Q: What does PBEsol give for Si2SSe3 (C2)?
A: The lowest Γ-point phonon frequency excluding acoustic modes (imaginary reported as negative) is 65.26 cm⁻¹, the mean clamped-ion dielectric constant is 6.468, the directionally averaged lattice thermal conductivity κL at 300 K is 4.891 W/m-K, the average κL at 300 K (isotopically pure) is 5.064 W/m-K and the mean long-wavelength refractive index is 2.543.

Q: What does PBEsol give for LuGaO₃ (Imma, no. 74) (remark: without LO-TO splitting)?
A: The highest optical phonon frequency at Γ is 698 cm⁻¹.

Q: What does HSE06 give for AgAuCuSbS4 (P222)?
A: The mean atomic volume is 30.0 Å^3/atom.

Task: estimate the rev-vdW-DF2 result for Mg₃AgGa₂Al₃ (P6̄2m, no. 189).
Answer: near-Fermi-level density of states (DOS, window half-width ≈ 0.2 eV) 0.344 states/eV per atom

Q: What does PET-OMat-S (machine-learned potential) give for 2H delafossite copper aluminum oxide?
A: The directionally averaged lattice thermal conductivity κL at 300 K is 45.49 W/m-K, the lattice contribution to the thermal conductivity normal to the c axis at 300 K is 44.42 W/m-K, the c-axis phonon thermal conductivity κph at T = 300 K is 47.64 W/m-K and the average κL at 300 K (isotopically pure) is 46.05 W/m-K.
Measurements on CuAlO2 (delafossite, R-3m) find a thermal conductivity of 3.5 W/(m K) (298 K, bulk material) and a thermal conductivity of 3.5 W/(m K) (298 K).

Task: estimate the PBEsol result for Y3InO (Pm-3m).
Answer: near-Fermi-level density of states (DOS, window half-width ≈ 0.2 eV) 0.550 states/eV per atom, Hill shear modulus 53.25 GPa, Young's modulus E in the Hill approximation 133.4 GPa, stiffness matrix element C11 161.5 GPa, stiffness matrix element C12 54.20 GPa and stiffness matrix element C44 52.98 GPa

Task: estimate the r2SCAN result for Y₄Au₃Li (P4/mmm, no. 123) (under biaxial strain of -1.2% in the (001) plane).
Answer: mean atomic volume 23.4 Å^3/atom

Q: What does PBEsol give for C14 Be₂V (P6₃/mmc, no. 194)?
A: The mean atomic volume is 9.5 Å^3/atom.

Q: What does r2SCAN give for ilmenite-type ZnTiO3 (R-3)?
A: The D_calc is 5.199 g/cm^3, the avg. NN distance rNN is 1.901 Å, the a is 5.071 Å, the cell parameter along the c axis is 13.88 Å and the mean distance between the titanium site and the 6 closest atoms is 1.979 Å.
As measured, it has a density of 5.16 g/cm³ and a = 5.077, c = 13.92 Å (ecandrewsite (ilmenite type), powder).

Task: estimate the PBEsol result for Au₂InCuSb₂ (R3m, no. 160) (remark: doubtful: the cell is unstable against strain in DFT).
Answer: stiffness matrix element C11 70.45 GPa, stiffness matrix element C12 118.6 GPa, stiffness matrix element C13 80.19 GPa, stiffness matrix element C33 89.26 GPa and stiffness matrix element C44 -27.71 GPa

Q: What does AM05 give for Zn2Ga2O5 (R3m) (+1.5% biaxial strain in the (10-10) plane)?
A: The calculated smallest direct gap is 1.136 eV.

Task: estimate the r²SCAN+D3(BJ) result for HgBe₃S₃Se (R3m, no. 160).
Answer: mean atomic volume 17.3 Å^3/atom

Task: estimate the PET-OMat-S (machine-learned potential) result for InAl₃B₂As₆ (P3m1, no. 156).
Answer: Hill shear modulus 38.35 GPa, Young's modulus E in the Hill approximation 97.74 GPa, stiffness matrix element C11 115.0 GPa, stiffness matrix element C12 46.16 GPa, stiffness matrix element C13 39.96 GPa and stiffness matrix element C33 175.8 GPa

Q: What does HSE06 give for Cd₅SSe₃Te (R3m, no. 160)?
A: The calculated bandgap is 0.80 eV.

Q: What does TM give for Cs₂K₂Cd₄As₃P (Cm, no. 8) (remark: doubtful: it includes the strain energy of another functional's geometry)?
A: The formation energy is -0.35 eV per atom.

Q: What does WC give for La₂Pt (I4/mcm, no. 140)?
A: The near-Fermi-level density of states (DOS, window half-width ≈ 0.2 eV) is 1.174 states/eV per atom.

Task: estimate the PET-OMAD-S (machine-learned potential) result for CsRhSe₂ (R3m, no. 160).
Answer: lowest Γ-point phonon frequency excluding acoustic modes (imaginary reported as negative) 59.13 cm⁻¹, directionally averaged lattice thermal conductivity κL at 300 K 2.974 W/m-K, lattice contribution to the thermal conductivity normal to the c axis at 300 K 3.812 W/m-K, c-axis phonon thermal conductivity κph at T = 300 K 1.299 W/m-K and average κL at 300 K (isotopically pure) 3.015 W/m-K

Q: What does HSE06 give for Mg₄S₂SeTe (Amm2, no. 38)?
A: The lowest Γ-point phonon frequency excluding acoustic modes (imaginary reported as negative) is 52.92 cm⁻¹.

Q: What does PBEsol give for LuWO₄ (P2/c, no. 13) (under biaxial strain of +0.8% in the (010) plane)?
A: The mean atomic volume is 11.7 Å^3/atom.

Task: estimate the PBEsol result for Al₂HF₅ (C2, no. 5).
Answer: bulk modulus B 35 GPa

Task: estimate the PBEsol result for SrO (P63/mmc) (started as wurtzite).
Answer: mean atomic volume 19.8 Å^3/atom
Experiment gives SrO (Fm-3m) a volume of 17.01 Å³/atom (diffraction).

Q: What does HSE06 give for Cs2K3NaH4Cl2 (C2)?
A: The calculated smallest direct gap is 3.432 eV.

Q: What does PBEsol give for NaLiCd2I6 (Cm)?
A: The bulk modulus B is 14 GPa.

Q: What does HSE06 give for SrInZn₂Ga (Imm2, no. 44)?
A: The calculated bandgap is 0.00 eV.

Q: What does HSE12s give for Ti₂TaCu₃ (Pmmm, no. 47) (remark: doubtful: it relaxed to a cell whose proportions differ from the given one's by over 8%)?
A: The near-Fermi-level density of states (DOS, window half-width ≈ 0.2 eV) is 0.716 states/eV per atom.

Q: What does N12 give for LaPd₄Zn (F4̄3m, no. 216)?
A: The formation energy is -0.60 eV per atom.

Q: What does r2SCAN give for HfTiCN (P6̄m2, no. 187)?
A: The phonon-limited in-plane resistivity ρab at 300 K is 54.83 μΩ·cm, the phonon-limited resistivity along the c axis at 300 K is 31.24 μΩ·cm, the electron-phonon mass enhancement parameter λ is 0.615 and the electron mean free path (EMFP) at 300 K is 4.504 nm.

Task: estimate the r2SCAN result for TaBTe (R3̄m, no. 166).
Answer: near-Fermi-level density of states (DOS, window half-width ≈ 0.2 eV) 0.152 states/eV per atom

Q: What does SG4 give for La₂YRh₃C₆ (C2, no. 5) (remark: doubtful: it includes the strain energy of another functional's geometry)?
A: The formation energy is -0.31 eV per atom.

Q: What does PBEsol give for cadmium silicon phosphide chalcopyrite (under biaxial strain of +1% in the (100) plane)?
A: The mean atomic volume is 21.1 Å^3/atom.

Q: What does DD-r²SCANH give for Be₂Sn₂P₃As (C2, no. 5) (under biaxial strain of -1.2% in the (001) plane)?
A: The calculated smallest direct gap is 1.709 eV.

Q: What does HSE06 give for Ba₂IrCu (R3m, no. 160) (under biaxial strain of -1.5% in the (0001) plane)?
A: The near-Fermi-level density of states (DOS, window half-width ≈ 0.2 eV) is 0.381 states/eV per atom, the E_strain is 4.921 meV per atom and the mean biaxial stress (tension positive) is -1.486 GPa.